Computed values

Cd2RhTh (Fm-3m, #225) / DFT (r2SCAN) / volume per atom: 21.8 Å^3/atom
tricalcium uranate (R-3, #148) / hybrid DFT (HSE06) / computed band-gap energy: 4.24 eV
Bi2Ca4O9 (P-3c1, #165) / DD-RSH-CAM with spin-orbit coupling / computed E_g^dir − E_g (DD-RSH-CAM): 0.00 eV
RhAs (Pnma) / DFT (PBEsol) / magnetic moment per atom: 0.00 μ_B/atom
CHf6(10-11) (R-3, #148) / DFT (r2SCAN) / vacuum work function: 3.37 eV
strontium orthoplumbate (Pbam, #55) / DFT (r2SCAN) / computed band-gap energy: 1.87 eV [lab value: optical gap = 1.75 eV (roughly, at room temperature, by diffuse reflectance, on a powder)]
ordered Ba0.75Sr0.25Y2CuO5 (Pm, #6) / Boltzmann equation in r²SCAN+U / relative contribution of phonon coherences to the lattice thermal conductivity at 300 K (BTE, r2SCAN+U): 40.58 % / mean relative phonon linewidth at 300 K (r2SCAN+U): 4.3 %
Zn2Fe3CrO8 (R-3m), (10-11) surface / r²SCAN+U / surface formation energy: 1.60 J/m²